Relaxed structures from a DFT study of interstitial Ag in RuSi (P213)

They can include metastable forms and reference structures, such as a clean host or a free molecule. Learned potentials proposed many of the starting structures, and made any amorphous part.

A periodic cell (AgRu36Si36, charge +1), relaxed in r2SCAN:
73
Lattice="0 -4.7051 -9.4102 -9.4102 0 4.7051 -4.7051 9.4102 0" pbc="T T T"
Si -2.821 -1.099 -8.598
Ru -5.247 2.885 -7.566
Si -2.806 -3.025 -7.285
Si -5.082 -4.39 -6.687
Ru -7.363 -0.453 -6.692
Si -5.1 0.427 -6.632
Si -5.067 5.081 -6.601
Ru -7.591 4.079 -6.495
Ru -2.898 -0.534 -6.368
Ru -6.29 -2.983 -5.333
Ru -11.118 1.687 -5.29
Ru -1.767 -2.974 -5.2
Ag -8.67 -2.086 -5.153
Si -10.459 -0.68 -5.181
Ru -6.439 1.805 -5.235
Si -4.2 -1.972 -5.056
Si -8.956 2.749 -5.089
Si -4.253 2.74 -5.099
Si -6.574 -0.455 -4.358
Si -6.619 4.223 -4.28
Si -11.307 4.257 -4.298
Si -1.894 -0.398 -4.197
Ru -4.145 0.54 -4.117
Ru -8.728 0.559 -4.145
Ru -13.559 5.066 -4.101
Ru -8.799 5.207 -4.123
Ru -4.122 5.222 -4.132
Ru -5.278 -1.862 -2.918
Ru -10.093 -1.838 -2.857
Ru -9.944 2.849 -2.913
Ru -5.251 2.852 -2.902
Ru -5.22 7.587 -2.904
Si -7.5 -2.811 -2.82
Si -12.133 1.908 -2.752
Si -2.743 1.912 -2.805
Si -7.443 6.605 -2.768
Si -7.439 1.911 -2.739
Si -9.839 0.385 -1.973
Si -5.147 0.312 -1.946
Si -9.814 5.063 -1.944
Si -5.15 5.1 -1.95
Ru -7.647 -0.606 -1.784
Ru -2.898 -0.61 -1.823
Ru -12.282 4.091 -1.77
Ru -7.576 4.099 -1.792
Ru -2.99 4.117 -1.769
Ru -1.891 1.715 -0.565
Si -4.356 2.504 -0.632
Ru -11.212 6.462 -0.587
Ru -6.477 6.492 -0.568
Ru -6.52 1.71 -0.547
Ru -11.172 1.778 -0.517
Si -9.013 7.452 -0.471
Si -8.988 -1.977 -0.404
Si -8.979 2.764 -0.39
Si -4.271 7.499 -0.415
Si -6.68 -0.486 0.416
Si -11.33 4.284 0.41
Si -6.567 4.275 0.389
Ru -8.814 5.268 0.436
Si -6.598 8.913 0.384
Ru -4.129 0.42 0.523
Ru -8.845 0.578 0.61
Ru -4.172 5.367 0.574
Ru -5.074 2.82 1.681
Ru -9.974 2.997 1.828
Ru -9.938 7.552 1.769
Si -7.386 1.946 1.924
Si -7.381 6.604 1.889
Si -12.155 6.597 1.951
Si -9.515 5.329 2.618
Si -9.762 0.393 2.822
Ru -12.257 8.799 2.901
